Co2Ge2Si [P-3m1] by MS2 -> volume 12.8 Å³ per atom
AgSbS2 [Pnma] by r²SCAN+D3(BJ) -> volume 23.2 Å³ per atom; vs measured: AgSbS2 (C2/c): volume = 23.17 Å³/atom (diffraction)
YAu2As2 [P-3m1] by DFT (PBEsol) -> volume 20.9 Å³ per atom
FeTaO4 [I-4m2], -1.2% biaxial strain in the (001) plane by DFT (PBEsol) -> volume 12.1 Å³ per atom
ScSnTe [P4/nmm], at 2 GPa by r2SCAN meta-GGA -> volume 24.5 Å³ per atom
LaIr2 [Fd-3m] by rMS-RPBEl -> volume 18.7 Å³ per atom; vs measured: volume = 18.92 Å³/atom (diffraction)
Ni2AuZn [Cmmm] by DFT-LDA -> volume 12.4 Å³ per atom
WTaS3Se [P3m1] by rVV10 -> volume 19.9 Å³ per atom
Y2Si2S7 [C2/m] by DFT (PBEsol) -> volume 23.7 Å³ per atom
γ-TiAl [P4/mmm] by PET-OMAD-S (machine-learned potential) -> volume 15.8 Å³ per atom
Cd4SbAsCl2 [I-4] by PET-OMat-S (machine-learned potential) -> volume 32.9 Å³ per atom
Ca2CuAl3 [R-3m] by rev-vdW-DF2 -> volume 20.1 Å³ per atom
GePbCSn [Cc], at 5 GPa by DFT (PBEsol) -> volume 21.4 Å³ per atom
CuAuSn [P4/nmm] by PET-OMat-S (machine-learned potential) -> volume 19.9 Å³ per atom
CsKNa2Te2 [P4mm] by r2SCAN meta-GGA -> volume 38.1 Å³ per atom
W5S6Se4 [Cm] by rVV10 -> volume 19.8 Å³ per atom
Lu3GaN [Pm-3m] by DFT (PBEsol) -> volume 18.8 Å³ per atom
Zr2N2Se [P63/mmc] by DFT-LDA -> volume 14.6 Å³ per atom
Ba4SbTe2Cl [I4/mmm] by DFT (PBEsol) -> volume 40.4 Å³ per atom
Y2ZnSi2 [Immm] by optB88-vdW -> volume 20.4 Å³ per atom
Ta4Nb3 [I4/mmm] by MS-PBEl -> volume 17.8 Å³ per atom
Hf4ZnGeC2 [P-6m2] by PET-OMAD-S (machine-learned potential) -> volume 15.7 Å³ per atom
Zr5Zn [P4/mmm] by r2SCAN meta-GGA -> volume 21.8 Å³ per atom
Cs2PoI6 [I4/m], +3% biaxial strain in the (001) plane by r2SCAN meta-GGA -> volume 49.2 Å³ per atom; vs measured: unstrained Cs2PoI6 (Fm-3m): volume = 45.52 Å³/atom (diffraction)